Simulation summary

Within r2SCAN, the point defect B_i^{×} in rock-salt HfC (#225) (32-atom cell, Hf-rich) is found to have a defect formation enthalpy ΔHf of 2.93 eV.

Y2Sc2InN5 (#12) was studied in PBEsol, where its a equals 10.99 angstrom, its unit-cell parameter b equals 3.318 angstrom, its unit-cell edge length c equals 8.052 angstrom, its density equals 5.910 g/cm3, its mean nearest-neighbour distance equals 2.272 angstrom and its lattice angle β of the conventional cell equals 120.0 degrees.

The (10-10) surface plane of hexagonal close-packed Tc (9.4 Å film) was studied in PBEsol, where its mean nearest-neighbour distance equals 2.639 angstrom, its z_max − z_min of the slab's atomic positions equals 7.631 angstrom and its separation of the closest pair of atoms equals 2.607 angstrom.

Within PET-OMat-S (machine-learned potential), the (11-20) surface plane of InGa2As3 (#156) (4.1 Å film) is found to have an E_surf of 0.39 J/m².

Within LDA, BaSrZr2O6 (#225) is found to have an electron effective mass of 0.47 m0.

GeO2 (#182) was studied in AM05, where its hole conductivity effective mass (directional harmonic mean) equals 2.550 m0.

Within PBE, the (11-20) surface plane of SnPbGe2 (#160) (4.5 Å film) is found to have a conduction band minimum below the vacuum level of 4.12 eV.

An ultrathin sheet of SiGe5As3P3 was studied in PBE, where its ionization potential equals 5.46 eV.

Within PBEsol, Th2O2SeS (P4mm) is found to have a highest Γ-point phonon frequency of the simulation cell of 501.2 cm⁻¹ and a ΔE_mix vs. P4/nmm ThOSe and P4/nmm ThOS of 10.94 meV per atom.

A (11-20) surface slab of SrLa (about 12 Å thick, with Ca for the outermost Sr) was studied in PBEsol, where its work function equals 2.85 eV.

The (001) surface plane of layered perovskite Sr2VO4 (6.3 Å film) was studied in PBEsol, where its N(E) within ~0.2 eV of EF equals 0.400 states/eV per atom, its electron spin polarization in an energy window around EF equals 85.13 % and its largest local magnetic moment (spin contribution) equals 0.633 Bohr magnetons.

CoNiO4 (#10) was studied in PBE+D3(BJ), where its calculated bandgap equals 0.00 eV.

Within PBE, the (10-10) surface of TiFeS2 (P-3m1) (8.7 Å film) is found to have a mean nearest-neighbour distance of 2.346 angstrom, a z_max − z_min of the slab's atomic positions of 7.763 angstrom and a separation of the closest pair of atoms of 2.255 angstrom.

The point defect V_O^{×} (next to 2 Sc) in ScPb2NbO6 (#38) (30-atom cell) was studied in PBE0 (remark: doubtful), where its calculated max. energy gap near EF equals 2.319 eV. As measured, undoped ScPb2NbO6 (alloy, Pm-3m) has a band gap of 3.2 eV (optical absorption edge).

Within PBEsol, PtPdSi2 (#11) is found to have an average volume per atom of 14.9 Å^3/atom.

Pb substituting for In (site 1 of 5) in In5AlN6 (P3m1) (1 in 15) was studied in PBE (remark: doubtful), where its ΔE_sub equals 1.73 eV.